- hexagonal La3TiSb5 [P6_3/mcm], Zr incorporated on the Ti sublattice, 1 in 4: DFT-r2SCAN cell length a 9.623 Å, cell length c 6.358 Å, average of the 8 shortest interatomic distances from the doping site 3.009 Å, relative variation of the volume per atom 0.771 %
- berndtite (SnS2) [P-3m1], Co incorporated on the Sn sublattice, 1 in 9: r2SCAN+rVV10 cell length a 3.644 Å, cell length c 5.697 Å, average of the 6 shortest interatomic distances from the doping site 2.307 Å, relative variation of the volume per atom -5.344 %
- cubic HfNbMnCo [F-43m]: DFT-r2SCAN cell length a 6.210 Å, crystallographic density D_x 10.69 g cm⁻³, nearest-neighbor distance averaged over all atoms 2.689 Å, smallest interatomic separation 2.689 Å
- tetragonal NbNiGe [I4/mmm], Ga incorporated on the Ge sublattice, 1 in 10: DFT-r2SCAN cell length a 3.632 Å, cell length c 12.97 Å, average of the 9 shortest interatomic distances from the doping site 2.553 Å, relative variation of the volume per atom 0.020 %
- monoclinic SrWO4 [C2/c], Hf incorporated on the Sr sublattice, 1 in 4: DFT-r2SCAN cell length a 7.242 Å, unit cell dimension b 11.28 Å, cell length c 5.104 Å, average of the 8 shortest interatomic distances from the doping site 2.216 Å, relative variation of the volume per atom -12.13 %
- TiTa2Ru4Al, (110)-oriented film, about 9 Å thick: DFT-PBEsol cell length a 4.365 Å, unit cell dimension b 12.24 Å, nearest-neighbor distance averaged over all atoms 2.586 Å, thickness d from the bottommost to the topmost atom 6.854 Å
- rhombohedral TaWMo4Al2 [R-3m], Hf incorporated on the Ta sublattice, 1 in 4: DFT-r2SCAN cell length a 4.464 Å, cell length c 21.89 Å, average of the 8 shortest interatomic distances from the doping site 2.800 Å, relative variation of the volume per atom 0.512 %
- hexagonal CaCu2Zn3 [P6/mmm], Y incorporated on the Ca sublattice, 1 in 6: DFT-r2SCAN cell length a 5.178 Å, cell length c 4.129 Å, average of the 18 shortest interatomic distances from the doping site 3.189 Å, relative variation of the volume per atom -0.417 %
- cubic Fe13Si3 [Pm-3m]: DFT-PBEsol cell length a 5.542 Å
- monoclinic CsGaSe2 [C2/c], Sn incorporated on the Ga sublattice, 1 in 8: DFT-r2SCAN cell length a 7.800 Å, unit cell dimension b 12.61 Å, cell length c 6.296 Å, average of the 4 shortest interatomic distances from the doping site 2.685 Å, relative variation of the volume per atom 2.169 %
- monoclinic In7P6As [Cm]: DFT-HSE06 cell length a 18.27 Å, unit cell dimension b 4.195 Å, cell length c 10.27 Å, β (conventional cell) 112.0 °
- SrPdPt2O6 [Cmmm]: DFT-r2SCAN cell length a 7.347 Å, unit cell dimension b 10.41 Å, cell length c 3.218 Å
- tetragonal HfCo4As2 [P4_2/mnm], Sn incorporated on the As sublattice, 1 in 8: DFT-r2SCAN cell length a 7.041 Å, cell length c 3.812 Å, average of the 6 shortest interatomic distances from the doping site 2.481 Å, relative variation of the volume per atom 1.955 %
- trigonal TiMo3S4Se4 [P3m1]: r2SCAN+D3(BJ) cell length a 3.271 Å, cell length c 25.21 Å
- orthorhombic Cd2GeAs4 [Pnma], Bi incorporated on the As sublattice (3-fold site), 1 in 16: DFT-r2SCAN cell length a 7.309 Å, unit cell dimension b 7.552 Å, cell length c 12.78 Å, average of the 3 shortest interatomic distances from the doping site 2.701 Å, relative variation of the volume per atom 1.560 %
- triclinic Mg11SbZn6S18 [P1]: DFT-HSE06 cell length a 8.895 Å, unit cell dimension b 8.897 Å, cell length c 11.24 Å
- LiSc2NbO6 [R3], W substituting for Nb, 1 in 4: DFT-HSE06 cell length a 5.273 Å, cell length c 14.36 Å, average of the 6 shortest interatomic distances from the doping site 1.974 Å, relative variation of the volume per atom -0.293 %
- rhombohedral Cs2TlTiCl6 [R-3], Se incorporated on the Cl sublattice, 1 in 18: DFT-r2SCAN cell length a 7.699 Å, cell length c 18.93 Å, average distance from the impurity site to its closest neighbour 2.297 Å, relative variation of the volume per atom -0.177 %
- tetragonal Ir3Si [I4/mcm], Pd incorporated on the Ir sublattice (13-fold site), 1 in 24: DFT-r2SCAN cell length a 5.245 Å, cell length c 7.983 Å, average of the 13 shortest interatomic distances from the doping site 2.745 Å, relative variation of the volume per atom 0.119 %
- triclinic YMnGeO5 [P-1]: DFT-r2SCAN cell length a 5.497 Å, unit cell dimension b 5.688 Å, cell length c 6.859 Å
- Pa3As4 [I-43d], Sb substituting for As, 1 in 16: DFT-r2SCAN cell length a 8.601 Å, average of the 9 shortest interatomic distances from the doping site 3.119 Å, relative variation of the volume per atom 1.351 %
- cubic NpP [Pm-3m]: DFT-PBEsol cell length a 3.323 Å, crystallographic density D_x 12.13 g cm⁻³, nearest-neighbor distance averaged over all atoms 2.878 Å, mean bond length at the P site for 8-fold coordination 2.878 Å
- trigonal TaNb2N3 [P-3m1], Bi incorporated on the Nb sublattice (site 1 of 2), 1 in 16: DFT-r2SCAN cell length a 2.981 Å, cell length c 16.90 Å, average of the 6 shortest interatomic distances from the doping site 2.408 Å, relative variation of the volume per atom 1.856 %
- trigonal Zr3Ir2RhAl3 [P31m]: DFT-r2SCAN cell length a 7.068 Å, cell length c 3.593 Å
- orthorhombic CrIr [Pmma]: DFT-PBEsol cell length a 4.169 Å, unit cell dimension b 2.660 Å, cell length c 4.565 Å, crystallographic density D_x 16.02 g cm⁻³, nearest-neighbor distance averaged over all atoms 2.562 Å, smallest interatomic separation 2.560 Å
- trigonal Ba3ScIr2O9 [P-3m1], K incorporated on the Ba sublattice (site 1 of 2), 1 in 6: DFT-r2SCAN cell length a 5.731 Å, cell length c 7.000 Å, average of the 12 shortest interatomic distances from the doping site 2.872 Å, relative variation of the volume per atom -1.325 %
- Heusler MnPd2Sn: DFT-r2SCAN cell length a 6.390 Å, crystallographic density D_x 9.837 g cm⁻³, nearest-neighbor distance averaged over all atoms 2.767 Å, smallest interatomic separation 2.767 Å [measured: a = 6.383 Å (polycrystal, X-ray diffraction)]
- monoclinic GdH2O2Cl [P2_1/m], La incorporated on the Gd sublattice, 1 in 4: DFT-PBEsol cell length a 6.168 Å, unit cell dimension b 3.763 Å, cell length c 6.645 Å, average of the 6 shortest interatomic distances from the doping site 2.486 Å, relative variation of the volume per atom 2.352 %
- Mo3VSeTe7 [P3m1], Br substituting for Te (site 6 of 7), 1 in 21: r2SCAN+rVV10 cell length a 3.532 Å, cell length c 27.90 Å, average of the 3 shortest interatomic distances from the doping site 2.581 Å, relative variation of the volume per atom 0.189 %
- Ca2Al2O5 [Fmmm], In substituting for Al (4-fold site), 1 in 8: DFT-r2SCAN cell length a 7.462 Å, unit cell dimension b 7.560 Å, cell length c 14.79 Å, average of the 4 shortest interatomic distances from the doping site 2.042 Å, relative variation of the volume per atom 1.912 %
- CuAsO4 [C2/c]: DFT-HSE06 cell length a 7.634 Å, unit cell dimension b 6.043 Å, cell length c 7.287 Å, β (conventional cell) 96.95 °
- tetragonal Ir2PdZn4 [I4/mmm], Ag incorporated on the Pd sublattice, 1 in 4: DFT-r2SCAN cell length a 6.000 Å, cell length c 5.878 Å, average of the 8 shortest interatomic distances from the doping site 2.623 Å, relative variation of the volume per atom 0.722 %